Simulation summary

NaFeAlH6 [F-43m]; r2SCAN; mass that the first step gives off as H2 2.70 %
Mn2FeTaO6 [R-3]; r2SCAN; energy of formation -2.32 eV per atom
BaNiO2 [Cmcm]; r2SCAN; density 6.04 g/cm³; energy above competing phases -80 meV/atom; cohesive energy 5.16 eV/atom
strontium iodate [C2/c]; r2SCAN; net moment 0.00 μB per atom
GdNiSi3 [Cmmm]; PBE; density 5.99 g/cm³; energy above competing phases -14 meV/atom; cohesive energy 5.11 eV/atom; states at Fermi level 0.27 per eV per atom
MnRhPt2 [P4/mmm]; r2SCAN+rVV10; volume 14.4 Å³ per atom
Ca2TiO4 [I4/mmm]; HSE06; calculated band gap 3.45 eV
EuMoO3N [Cc]; r2SCAN; largest atomic moment 6.05 μB; magnetisation 0.89 T; lead of parallel spins over the best other order 3 meV per magnetic atom
Y2PdSi3 [P6/mmm], (20-21) slab; r2SCAN; surface energy 1.27 J/m²
K2SO4 [C2/m], no spin; PBE; density 2.47 g/cm³; cohesive energy 4.31 eV/atom [measured: K2SO4 (orthorhombic, Pnma): density 2.665 g/cm³ (single crystal, 293 K)]
RbPbSb [P-4m2]; r2SCAN+rVV10; density 5.96 g/cm³; energy above competing phases 34 meV/atom; cohesive energy 2.63 eV/atom
TiVO(PO4) [C2/c]; r2SCAN; density 3.81 g/cm³; energy above competing phases 56 meV/atom; cohesive energy 6.06 eV/atom
Mn5P2Se2 [P-3m1]; r2SCAN+rVV10; largest atomic moment 4.33 μB; magnetisation 0.00 T; lead of parallel spins over the best other order -259 meV per magnetic atom
BaSi [Cmcm]; r2SCAN+rVV10; volume 31.1 Å³ per atom [measured: volume 30.97 Å³/atom (diffraction)]
Ta6Ni16Si7 [Fm-3m]; PBEsol, at 300 K with vibrations; volume at 300 K with vibrations by PBEsol 11.97 Å³ per atom
NaLi2TaO4 [Pmn21]; HSE06; calculated least direct gap 6.52 eV